Calculated properties

Crystal & Symmetry & System & Functional & Remark & Result & experimental value \\
\hline
In2 Mn1 O6 Sn1 & R3 & +1.5% biaxial strain parallel to (10-10) & r2SCAN-L & - & magnetization M 0.50 μ_B/atom & - \\
orthorhombic BeSiN2 & - & - & PBEsol+D3(BJ) & - & calculated lowest direct bandgap 5.176 eV & - \\
NdOAt & P4/nmm & - & rVV10 & - & highest spin moment of any atom 2.885 μ_B & - \\
Fe1 Ir3 & Pm-3m & - & HISS & not the ground state; doubtful & calculated band gap 0.00 eV & - \\
W2MoSe6 & P-6m2 & at 0.5 GPa & GFN1-xTB (tight binding) & - & mh* (harmonic average over directions) 0.729 mₑ & - \\
Sn1 Sr2 Te3 & P-3m1 & - & r2SCAN50 & - & calculated band gap 3.69 eV & - \\
Al2 As2 Ga1 P1 & Imm2 & +2.25% [100]/[001] shear strain & PBEsol & - & mh* (harmonic average over directions) 0.233 mₑ; energy difference ΔE with respect to the unstrained lattice 1.919 meV per atom; shearing stress 1.245 GPa & - \\
PdRu5Ge3 & Amm2 & - & LDA & - & volume 13.9 Å3/atom & - \\
C2 Mo1 N3 Ti4 & R3m & - & r2SCAN-L & - & calculated band gap 0.00 eV & - \\
Al1 Co4 W1 & F-43m & - & HSE03 & doubtful: the cell isn't fully relaxed & volume 12.8 Å3/atom & - \\
Al2 Co1 O6 Sr2 & C2/m & - & r²SCAN & - & average Al-site bond length (3 nearest neighbors) 1.696 Å & - \\
Al3 Ni4 & I4/mmm & - & MACE-MPA-0 (machine-learned potential) & - & E_f -0.44 eV/atom & - \\
C6H8Cl6Cu2N4 & P-1 & - & optB88-vdW & not the ground state & magnetization M 0.08 μ_B/atom & - \\
bridgmanite (MgSiO3) & Pnma & - & r²SCAN & - & G_VRH 178.3 GPa; VRH-averaged elastic modulus E 434.9 GPa; Poisson's ratio from the Hill-averaged bulk and shear moduli 0.220; polycrystalline longitudinal sound velocity 10.99 km/s; polycrystalline transverse sound velocity 6.586 km/s & shear modulus = 184.2 GPa (bridgmanite), Poisson's ratio = 0.224 (300 K, isotropic average from Brillouin data of Yeganeh-Haeri), longitudinal speed of sound = 11.1 km/s (perovskite, 298 K), transverse speed of sound = 6.58 km/s (perovskite, 298 K); MgSiO3 (phase not stated): Young's modulus = 90 GPa (ceramic) \\
Au3 S3 Te1 V1 & R3m & - & r²SCAN & doubtful & electron effective mass 1.82 mₑ & - \\
Al4 Co1 Fe1 Ir4 Ni2 Zr4 & I-42m & +1.5% biaxial strain parallel to (001) & SevenNet-l3i5 (machine-learned potential) & - & volume 15.3 Å3/atom & - \\
Al1 Cu9 Ir1 Ni1 & P3m1 & - & PET-OMat-S (machine-learned potential) & - & elastic constant C11 261.3 GPa; elastic constant C12 120.1 GPa; elastic constant C13 84.80 GPa; elastic constant C33 300.4 GPa; elastic constant C44 32.03 GPa & - \\
D03 Mn3Ga & - & +1% biaxial strain parallel to (111) & PBEsol & - & mean density of states in a window of roughly ±0.2 eV centred on EF 1.104 states/eV per atom; mean magnitude of the group velocity on the Fermi surface 1.503 10⁵ m/s; highest spin moment of any atom 2.683 μ_B; MAE per atom (> 0 for easy axis) -0.005 meV per atom; volumetric magnetocrystalline anisotropy Kmc (positive for easy axis, negative for easy plane) -0.061 MJ/m³; M_orb for the most magnetic atomic species 0.024 μ_B & unstrained Mn3Ga (D0_22, I4/mmm): ordered moment = 3.29 μB (for Mn, 2b site, total magnitude, tilted 21 deg from c-axis, neutron diffraction), magnetic anisotropy constant = 1 MJ/m³ (298 K) \\
MnIn12 & Im-3 & at 2 GPa & PET-OMat-S (machine-learned potential) & - & volume 24.7 Å3/atom & - \\
HgCl2 & Pnma & +4.5% biaxial strain in the (100) plane & PET-OMat-S+D3(BJ) (machine-learned potential) & - & energy difference ΔE with respect to the unstrained lattice 6.814 meV per atom; average in-plane stress (tensile positive) 0.759 GPa & - \\
Fe1 La1 O6 Pb1 Sn1 & Pc & - & PET-OMat-S (machine-learned potential) & not the ground state & lowest optical phonon frequency at Γ (imaginary shown as negative) 50.28 cm-1 & - \\
Au1 La2 Li1 O2 S2 & P-4m2 & - & r²SCAN & - & calculated band gap 1.79 eV & - \\
B1 GaP & - & - & OFR2 & - & volume 16.6 Å3/atom & GaP (F-43m): volume = 20.24 Å³/atom (diffraction) \\
La2 Pt1 & Pnma & - & SG4 & doubtful: it includes the strain energy of another functional's geometry & E_f -0.73 eV/atom & - \\
Ta4Os2NiPdSn4 & I-4 & -1.5% biaxial strain in the (001) plane & PBEsol & - & electron effective mass 0.61 mₑ & - \\
Ge1 Hf3 N2 & P63/mmc & - & SOGGA11 & - & mean density of states in a window of roughly ±0.4 eV centred on EF 0.335 states/eV per atom & - \\
Bi5SbS4Te5 & P3m1 & - & r2SCAN+D3(BJ) & - & E_f -0.30 eV/atom & - \\
ordered Mg0.125Zn0.875O & Cm & +1.6% biaxial strain parallel to (100) & mBJ & - & electron effective mass 0.35 mₑ & - \\
ordered Hf0.25Zr0.25Ti0.5PdCuAl & I-42m & - & r²SCAN & - & volume 15.0 Å3/atom & - \\
C18H10I2N2 & P21/c & - & SCAN & - & mh* (harmonic average over directions) 2.448 mₑ & - \\
Cl1 H2 I1 Si1 & Pna21 & - & HSE06+D3 & - & calculated band gap 5.34 eV & - \\
Ga6P2AsSb3 & P3m1 & +2% biaxial strain in the (0001) plane, other dimensions held & PBEsol & - & energy difference ΔE with respect to the unstrained lattice 9.038 meV per atom; average in-plane stress (tensile positive) 2.776 GPa & - \\